Simulation summary

[GGA-PBEsol] KNa2BiBr6 (R3): c13 = 11.68 GPa, c33 = 20.47 GPa, c44 = 6.39 GPa, Poisson's ratio ν_H in the Hill approximation = 0.350, aggregate compressional wave velocity V_P = 2.396 km/s, polycrystalline shear wave velocity = 1.152 km/s
[B3PW91] orthorhombic ZnGeN2 (Pna21), +1.5% biaxial strain in the (001) plane: computed minimum vertical band gap = 3.447 eV; vs experiment: unstrained ZnGeN2 (orthorhombic, Pna21): band gap = 3.3 eV (direct)
[r²SCAN] Zn4S2SeTe (Pm): m_e* = 0.17 m0
[WC] Ag3Si2 (R-3m): electronic DOS in a window of about ±0.2 eV centered on the Fermi energy = 0.294 states/eV per atom
[r²SCAN] Nb2W (P-3m1): lattice parameter a = 4.604 Å, unit-cell edge length c = 2.799 Å, crystallographic density D_x = 11.95 g/cm3, mean NN distance = 2.799 Å, mean bond length at the Nb site for 14-fold coordination = 2.999 Å
[mTASK] SrBi2O4 (R-3m), +1.5% uniaxial strain along [11-20]: computed minimum vertical band gap = 4.132 eV
[r²SCAN+rVV10] MgZn3Zr4Rh4 (I4mm), -2.4% uniaxial strain along [001], other dimensions held: computed VBM–CBM gap = 0.0 eV
[GGA-PBEsol] CdMg6S7 (R3m): m_e* = 0.26 m0
[GGA-PBEsol] Ca2HgP2 (I4/mmm), lattice fixed to that of Sr2HgP2: computed minimum vertical band gap = 1.125 eV
[r²SCAN+D3(BJ)] C2HgN2S2 (C2/m) (remark: without LO-TO splitting): highest-frequency Γ mode without LO–TO splitting = 2143 cm-1; vs experiment: highest zone-centre phonon = 2112 cm⁻¹ (Raman spectroscopy)
[optB88-vdW] BaPdIn2 (Cmcm) (remark: doubtful: it includes the strain energy of another functional's geometry): formation energy from the elements = -0.5 eV per atom
[HSE] Cu2CdGeS2Se2 (Fmm2), -1.2% isotropic strain within the (001) plane: computed VBM–CBM gap = 1.3 eV
[HSE] LaYBi (Fmmm): volume per atom = 31 Å3/atom
[GGA-PBEsol] Ca3Al2Te6 (R3), -1% isotropic strain within the (0001) plane (remark: without LO-TO splitting): highest-frequency Γ mode without LO–TO splitting = 329 cm-1
[r²SCAN] Rb3LuCl6 (R-3): mean clamped-ion dielectric constant = 2.377, direction-averaged n(0) = 1.542, n_e − n_o = 0.005
[HSE06+D3(BJ)] V2CP2 (C2/m): formation energy from the elements = -0.6 eV per atom